First-principles data

With LDA, we obtain for the (010) surface of Ca2NiCuSn4 (Amm2) (8.7 Å film) (remark: doubtful: it includes the strain energy of another functional's geometry) a surface energy of 0.84 J/m2.

Calculations on the (101) Au4Pd2Ca surface (I4/mmm) (t_film = 12.7 Å) with r²SCAN+SOC yield a work function of 4.94 eV.

Calculations on the (110) orthorhombic ruthenium diboride surface (t_film = 7.3 Å) with r²SCAN yield a calculated band gap of 0.00 eV. Experiment gives bulk RuB2 (Pmmn) a band gap of 0 eV (a metal, no gap).

With HSE06, we obtain for K2H2VOF5 (C2/c) (remark: doubtful) a calculated widest gap near the Fermi level of 3.588 eV.

With PBEsol, we obtain for Mo2Ta5 (C2/m) a formation energy of -0.13 eV/atom.

Calculations on In7TlTe4 (Cm) with PET-OMAD-S (machine-learned potential) yield a bulk modulus of 29 GPa.

With r²SCAN, we obtain for the (001) ZnRh2 surface (I4/mmm) (t_film = 10.9 Å) a surface energy of 2.77 J/m2.

With vdW-DF-cx, we obtain for the (100) Hg3STe2 surface (Cmc21) (t_film = 20.0 Å) (remark: doubtful: the gap is so narrow that the bands may be crossed or inverted) a calculated band gap of 0.14 eV.

Calculations on a sheet of Hf2ZrS4Se2 (C2) (2 layers) with r²SCAN+D3(BJ) yield an ionization energy of 6.40 eV.

With PBEsol, we obtain for sodium on the indium site (Na_In) in indium mononitride (InN) (site fraction 1/24) a substitution energy of 3.41 eV.

With LDA, we obtain for the (100) surface of CaMgIn (Pnma) (7.7 Å film) a work function of 3.22 eV.

Calculations on the (001) GaLa2N3 surface (C2/c) (t_film = 11.9 Å) with LDA yield a calculated smallest direct gap of 1.620 eV.